With MACE-MPA-0 (machine-learned potential), we obtain for Sc3Ni2Cu (P-3m1) a volume of 16.5 Å³ per atom.
Calculations on C11H17NO3 (P1) with HISS (remark: doubtful) yield a hole mass (harmonic mean over directions) of 7.566 m_e.
With LAK, we obtain for Ba2RuCdO6 (Fm-3m) a net magnetic moment of 0.20 μB per atom.
When unstrained AgAlO2 (Pna21) is measured, the volume is 12.73 Å³/atom (diffraction). Calculations on AgAlO2 (Pna21) (-0.5% biaxial strain in the (001) plane) with PET-MAD-S 1.6+D3(BJ) (machine-learned potential) yield a volume of 12.6 Å³ per atom.
Calculations on SrPb2Te3 (P-3m1) with DFT-HSE06 yield a computed band gap of 1.71 eV.
Calculations on RuTi2O6 (P312) (+1.5% biaxial strain in the (0001) plane, other dimensions held) with DFT-r2SCAN yield a computed band gap of 0.00 eV.
Calculations on Mo3ReS6Te2 (Cm) (at 4 GPa) with DFT (LDA) yield a computed band gap of 0.00 eV.
Calculations on Ag5Cu3 (I4mm) (-3% uniaxial strain along [100]) with MS0 yield a density of states within about 0.2 eV of the Fermi level of 0.255 states/eV per atom.